Within r²SCAN+rVV10, Y3As2Te in P-3m1 is found to have a ΔH_f of -1.81 eV per atom. Within r²SCAN+rVV10, La2BiN in P4/nmm is found to have a ΔH_f of -1.52 eV per atom. Li3NbOCl5 in Cmmm was studied in r2SCAN, where its ε_∞ equals 3.81. Mg2In2SeS4 in P-3m1 was studied in optB86b-vdW, where its density equals 3.87 g cm⁻³ and its formation energy with respect to competing phases equals 48 meV atom⁻¹. Li5RuRhSi3 in I-4m2 was studied in PBE, where its ΔH_f equals -0.35 eV per atom. Within PBEsol, Ir2AlGe2 in P-3m1 is found to have a ρ(300 K) for 8 nm × 8 nm wire of 31.0 micro-ohm cm. Sc2H2S in P-3m1 was studied in r2SCAN, where its minimum eigenvalue of the electron-phonon resistivity tensor ρ_e-ph at 300 K equals 10.96 micro-ohm cm, its resistivity anisotropy ρ_max/ρ_min equals 1.61, its r2SCAN electron-phonon resistivity at 77 K in the Ziman approximation equals 1.21 micro-ohm cm, its r2SCAN relative temperature coefficient of the electron-phonon resistivity, d(ln ρ)/dT, at 300 K equals 0.421 % per K, its Drude momentum relaxation time at T = 300 K calculated with r²SCAN equals 29.3 fs and its plasma energy ħω_p (r2SCAN) equals 3.37 eV. Within r²SCAN, on the structure from HSE06, of the electrons alone, at long wavelengths, BaPtSe in Cmcm is found to have a refractive index from the r2SCAN meta-GGA of 2.992 and a r2SCAN birefringence of 0.842. TlAsSe2 in R-3m was studied in r²SCAN+rVV10, where its net magnetization equals 0.00 μB/atom. Within r2SCAN, PbZrS3 in Pnma is found to have an atomic volume of 24.6 Å³/atom. Experimentally, PbZrS3 (Pnma) has a volume of 23.63 Å³/atom (diffraction). Within phonons alone in r²SCAN, at 300 K, BaInSn in P3m1 is found to have an electronic mean free path ℓ at T = 300 K calculated with r²SCAN of 3.2 nm. Li2ZnB2 in R-3m was studied in PBEsol with the coupling to phonons, where its electronic specific heat coefficient γ equals 6.59 mJ/(mol K²). MgTiPt2 in Fm-3m was studied in PBEsol, where its net magnetization equals 0.00 μB/atom. Within HSE06, Li11Hf10O12N9 in Immm is found to have a net magnetization of 0.00 μB/atom. MgAgGe in P4/nmm was studied in r²SCAN+rVV10, where its atomic volume equals 18.7 Å³/atom. Y2Cu2In in P4/mbm was studied in r2SCAN, where its width of the hyperbolic energy window equals 0.00 eV, its CIELAB chroma C*_ab equals 6, its L* value equals 73, its CIELAB red–green component equals 6, its color coordinate b* equals 0.00 and its lowest plasma energy ħω_p over all polarisations equals 3.30 eV.